Computed values

CdZn4S3Te2 in R3m (at 1 GPa) was studied in PBEsol (remark: without LO-TO splitting), where its highest zone-center phonon equals 336 cm-1.
Within PBEsol, Ti3Ru3BP2 in P-62m (remark: without LO-TO splitting) is found to have a highest zone-center phonon of 552 cm-1.
TiPt6Pd in P4/mmm (biaxially strained by -1% in the (001) plane) was studied in r²SCAN (remark: without LO-TO splitting), where its highest zone-center phonon equals 205 cm-1.
Within MACE-MPA-0 (machine-learned potential), Ir2Al3 in P-3m1 (remark: without LO-TO splitting) is found to have a highest zone-center phonon of 340 cm-1.
TaNb4 in I4/mmm was studied in PBEsol (remark: without LO-TO splitting), where its highest zone-center phonon equals 214 cm-1.
Within PET-MAD-S 1.6 (machine-learned potential), LuIn2GaN4 in P3m1 (remark: without LO-TO splitting) is found to have a highest zone-center phonon of 653 cm-1.
Sr2HfPtO6 in C2/m ((001) biaxial strain, ε∥ = +3%, ε⊥ = 0) was studied in PBEsol (remark: without LO-TO splitting), where its highest zone-center phonon equals 736 cm-1.
Cd4Zn4S7Se in P3m1 was studied in PET-OMat-S+D3(BJ) (machine-learned potential) (remark: without LO-TO splitting), where its highest zone-center phonon equals 336 cm-1.
Within r²SCAN, Cd2MgTe3 in Imm2 (remark: without LO-TO splitting) is found to have a highest zone-center phonon of 248 cm-1.
Within rVV10, TiMoSSe3 in P3m1 (remark: without LO-TO splitting) is found to have a highest zone-center phonon of 359 cm-1.
Within r²SCAN+rVV10, CaMgK2I6 in Pm (remark: without LO-TO splitting) is found to have a highest zone-center phonon of 228 cm-1.
Li2Ba2ZrS5 in C2/m was studied in r²SCAN+D3(BJ) (remark: without LO-TO splitting), where its highest zone-center phonon equals 477 cm-1.
Within HSEsol+SOC, Zr4CdGa in I422 (remark: without LO-TO splitting) is found to have a highest zone-center phonon of 277 cm-1.
Within MACE-MPA-0 (machine-learned potential), MgCd2Bi2 in P-3m1 (remark: without LO-TO splitting) is found to have a highest zone-center phonon of 136 cm-1.
TaRu3RhAl3 in Amm2 was studied in PBEsol (remark: without LO-TO splitting), where its highest zone-center phonon equals 340 cm-1.
spinel Mg2GeO4 (uniaxial strain ε = -3% along [001]) was studied in HSE06 (remark: without LO-TO splitting), where its highest zone-center phonon equals 794 cm-1. Measurements on unstrained Mg2GeO4 (Fd-3m) find a highest zone-centre phonon of 777 cm⁻¹ (powder, Raman).